{"compound": "Nb2CoAl3", "space_group": "P63/mmc", "method": "r2SCAN meta-GGA", "magnitude of the Co quadrupole coupling constant [MHz]": 31.7, "position of the highest-frequency peak in the cobalt NQR spectrum [MHz]": 6.79, "V_zz at the Al nucleus [×10²¹ V/m²]": -1.15, "electric field gradient asymmetry η at the aluminum nucleus": 0.24, "magnitude of the Al quadrupole coupling constant [MHz]": 4.06, "position of the highest-frequency peak in the aluminum NQR spectrum [MHz]": 1.20}
{"compound": "Cu2UO10As2", "space_group": "C2/m, No. 12", "method": "r2SCAN meta-GGA", "net magnetic moment μ [Bohr magnetons per atom]": 0.00}
{"compound": "Al3Ru4Mo", "space_group": "P4/mmm, No. 123", "method": "r2SCAN meta-GGA", "free-carrier plasma frequency [eV]": 4.11, "rms band velocity at the Fermi level [×10⁵ m/s]": 5.25, "resistivity–mean free path product (ρλ) [×10⁻¹⁶ Ω m²]": 17.0, "smallest principal plasma frequency [eV]": 3.47, "maximum plasma frequency [eV]": 4.39, "ρλ product along the best axis [×10⁻¹⁶ Ω m²]": 15.4}
{"compound": "CaOHAt", "space_group": "C2/m, No. 12", "method": "r2SCAN shifted to the HSE06 gap", "principal refractive index at 589 nm (axis inclined 9° to c)": 2.02, "refractive index along the b axis at 589 nm": 2.04, "refractive index n for 589 nm light polarised nearly normal to the b–c plane": 2.06}
{"compound": "TiPaK2Te4", "space_group": "P2/m, No. 10", "method": "HSE06 hybrid DFT", "calculated energy gap [eV]": 0.81}
{"compound": "Ba2FeV2O9H", "space_group": "P2_1/m, No. 11", "method": "r2SCAN+U", "separation of the two highest valence bands in the VBM spin channel [eV]": 0.04}
{"compound": "W2Ca3N6", "space_group": "I4/mmm, No. 139", "method": "HSE06 hybrid DFT", "calculated energy gap [eV]": 0.00}
{"compound": "CrVC", "space_group": "P2_12_12, No. 18", "method": "r2SCAN meta-GGA", "calculated energy gap [eV]": 0.00}
{"compound": "Ga2AgMg4", "space_group": "Cmmm, No. 65", "method": "r2SCAN meta-GGA", "CIE 1976 lightness": 88, "CIELAB a*": -4, "b* coordinate in CIELAB colour space": 0.00, "chroma C*": 4}
{"compound": "PtS2", "space_group": "R-3m, No. 166", "method": "HSE06 hybrid DFT", "calculated energy gap [eV]": 1.76, "lab value": "PtS2 (P-3m1): band gap = 0.7 eV (powder, quoted from Hulliger)"}
{"compound": "ordered Rb0.4Li0.6Cl", "space_group": "Immm, No. 71", "method": "HSE06 hybrid DFT", "calculated energy gap [eV]": 6.05}
{"compound": "In5RuY3", "space_group": "P-62m, No. 189", "method": "r2SCAN meta-GGA", "nearest-neighbour Ru–In distance [Å]": 2.86, "nearest-neighbour Y–Ru distance [Å]": 2.90, "distance between nearest indium atoms [Å]": 2.91}